SCAN run on rhombohedral Al5B2N7 (R3m) (remark: doubtful: it includes the strain energy of another functional's geometry) finished: formation energy = -1.34 eV per atom
PBEsol run on zincblende niobium nitride (F-43m) finished: density of states within about 0.2 eV of the Fermi level = 0.679 states/eV per atom, mean Fermi velocity = 3.736 10⁵ m/s, energy relative to the wurtzite structure = 45.90 meV/atom
LDA run on tetragonal zirconium titanate (ZrTiO4) (I-4m2), under biaxial strain of +1% in the (001) plane (remark: doubtful) finished: hole mass (harmonic mean over directions) = 2.333 m_e
LDA run on cubic lutetium pyrosilicate (Lu2Si2O7) (Fd-3m) finished: calculated smallest direct gap = 5.166 eV [observed: Lu2Si2O7 (C2/m): optical gap 7.15 eV (10 K, exciton peak in synchrotron VUV luminescence excitation)]
optB88-vdW run on monoclinic CoAl2Ni (Cm) finished: density of states within about 0.2 eV of the Fermi level = 0.518 states/eV per atom, mean Fermi velocity = 3.351 10⁵ m/s
HSE06@PBE run on Ag2TaNbO6 (R3) finished: calculated band gap = 3.95 eV
GFN1-xTB (tight binding) run on MoSeS (C2/m), +2% biaxial strain in the (100) plane (remark: doubtful: it relaxed to a cell whose proportions differ from the given one's by over 8%) finished: mean electron effective mass = 0.84 electron masses
r²SCAN run on η2-AlCu, uniaxial strain ε = +2.4% along [001] finished: density of states within about 0.2 eV of the Fermi level = 0.191 states/eV per atom
PBE+D3(BJ) run on hexagonal SbB2As3 (P-6m2), +2% equibiaxial strain in (0001), other strain components zero finished: density of states within about 0.4 eV of the Fermi level = 0.145 states/eV per atom, energy relative to the unstrained cell = 14.05 meV/atom, mean in-plane stress, positive in tension = 5.263 GPa
PET-MAD-S 1.6 (machine-learned potential) run on TaNbP4 (Cm), +3.6% uniaxial strain along [100], other dimensions held finished: energy relative to the unstrained cell = 18.31 meV/atom, uniaxial stress, positive in tension = 9.809 GPa
PBEsol run on rhombohedral scandia (Sc2O3) (R-3c) finished: formation energy = -3.63 eV per atom [observed: Sc2O3 (Ia-3): formation enthalpy -455.4 kcal/mol (298 K)]
GFN1-xTB (tight binding) run on hexagonal SnGe (P6_3/mmc) finished: energy relative to the R-3m structure = -215.9 meV/atom
PET-OMAD-S (machine-learned potential) run on tetragonal TiW4Ru5 (P4/mmm) finished: bulk modulus = 287 GPa
optB88-vdW run on rhombohedral SbNbN2Cl2 (R3m), sheared by +2.25% between the [1-100] and [0001] axes finished: energy relative to the unstrained cell = 0.368 meV/atom, shear stress = 0.302 GPa
PBEsol run on aluminum monoselenide (AlSe), sheet, -0.75% uniaxial strain along the shortest lattice vector finished: ionization potential = 5.17 eV
PBE run on orthorhombic HgGeSe2 (Pmn2_1), under biaxial strain of +2.4% in the (001) plane (remark: doubtful: it relaxed to a cell whose proportions differ from the given one's by over 8%) finished: energy relative to the unstrained cell = 2.679 meV/atom, mean in-plane stress, positive in tension = 0.749 GPa
PBEsol run on trigonal Co3PdMn2 (P3m1) finished: net magnetic moment = 0.88 μB per atom
r²SCAN run on bismuth telluride (Bi2Te3), sheet finished: mean in-plane Young's modulus of the sheet = 55.43 N/m
PBEsol run on ScBi2FeO6 (R3), +4.5% shear strain between [11-20] and [0001] (remark: not the ground state) finished: calculated band gap = 0.82 eV
PBEsol run on Mn2STe (Pm), +0.75% uniaxial strain along [100] finished: mean transverse strain = -0.302 %
HSE06@PBE run on rhombohedral Cd3BeS3Se (R3m), sheared by +3% between the [1-100] and [11-20] axes finished: calculated smallest direct gap = 2.349 eV
PBE run on orthorhombic Ca2Co5C4 (Fmmm) finished: largest spin moment on one atom = 0.410 μB
PBE run on rhombohedral WTeO6 (R-3), under biaxial strain of +2% in the (0001) plane finished: lattice constant a = 5.275 Å, lattice constant c = 13.13 Å, density = 6.416 g/cm³, mean distance to the nearest neighbour = 1.920 Å, shortest distance from W to its first shell of neighbours = 1.919 Å, longest distance from W to its first shell of neighbours = 1.919 Å
HSE06@PBE run on cubic Ba2ZrPbO6 (Fm-3m), under biaxial strain of -1% in the (111) plane finished: calculated smallest direct gap = 4.247 eV